Calculated properties

Within PET-MAD-S 1.6 (machine-learned potential), BiTaSe4 in Cmmm is found to have a ΔE_f of -0.43 eV per atom.
Within rev-vdW-DF2, trigonal Co2PBr in P3m1 is found to have a total magnetic moment per atom of 0.34 μB per atom.
Within r2SCAN+rVV10, 2H-CuInO2 (-1% biaxial strain in the (0001) plane) is found to have a computed band gap of 0.69 eV.
Within HSEsol, orthorhombic TaNbP2 in Imm2 (-1% biaxial strain in the (010) plane) is found to have a computed band gap of 0.00 eV.
Within LAK, rutile NbO2 in P4_2/mnm is found to have a density of states N(E) averaged over approximately E_F ± 0.2 eV of 0.454 states/eV per atom.
monoclinic PdNiGe2 in P2_1/c (-1.5% biaxial strain in the (001) plane) was studied in PBEsol, where its density of states N(E) averaged over approximately E_F ± 0.4 eV equals 0.329 states/eV per atom.
rhombohedral Y4InN5 in R-3m was studied in PBEsol, where its electron effective mass equals 0.31 m_0.
rhombohedral Pb3HgMgTe5 in R3m (+1.6% uniaxial strain along [0001]) was studied in PET-OMat-S (machine-learned potential), where its cell volume per atom equals 32.6 A^3/atom.
monoclinic Nb2WCN2 in Cm was studied in PBE, where its density of states N(E) averaged over approximately E_F ± 0.4 eV equals 0.133 states/eV per atom and its energy difference ΔE with respect to the Amm2 ordered configuration equals 6.224 meV atom⁻¹.
trigonal SbAlNP in P3m1 (on the lattice of GaAlNP) was studied in LDA, where its density of states N(E) averaged over approximately E_F ± 0.2 eV equals 0.197 states/eV per atom.
hexagonal Zr3Si3N8 in P-6 (on the lattice of Ge3Si3N8) was studied in PBEsol (remark: doubtful), where its ⟨ε_∞⟩ equals 6.998 and its n_∞ (orientational average) equals 2.645.
MgZn2O3 in Cmc21 (+1.6% uniaxial strain along [010], other dimensions held) was studied in PBE, where its strain energy equals 1.662 meV atom⁻¹ and its uniaxial stress (+ tensile, − compressive) equals 2.931 GPa.
trigonal Nb5Mn5Si6 in P31m was studied in PBE, where its density of states N(E) averaged over approximately E_F ± 0.4 eV equals 0.797 states/eV per atom, its spin polarisation near the Fermi level equals -6.56 % and its largest local spin magnetic moment μ_spin equals 2.682 μB.
Ru in Fm-3m was studied in r²SCAN, where its cell volume per atom equals 13.6 A^3/atom. When Ru (P63/mmc) is measured, the volume is 13.55 Å³/atom (diffraction).
rutile MnO2 (+2.25% shear strain between [100] and [001]) was studied in PBEsol, where its mean NN distance equals 1.860 Å, its minimum first-shell distance around Mn equals 1.860 Å and its longest Mn–neighbour distance in the first coordination sphere equals 1.877 Å.
YSc2In2N5 in Immm (+2% biaxial strain in the (100) plane, other dimensions held) was studied in PBE, where its electron effective mass equals 0.40 m_0.